DFT results

1T-TiS2 (P-3m1) by r2SCAN-L → V/N 20.0 Å3/atom; vs measured: volume = 18.96 Å³/atom (diffraction)
trirutile CoTa2O6 by RPBE → V/N 12.0 Å3/atom; vs measured: volume = 11.43 Å³/atom (diffraction)
FeAl2O4 (Fd-3m) by MS2 → V/N 9.6 Å3/atom; vs measured: volume = 9.69 Å³/atom (diffraction)
rhombohedral B4C (R-3m) by r2SCAN0 → V/N 7.3 Å3/atom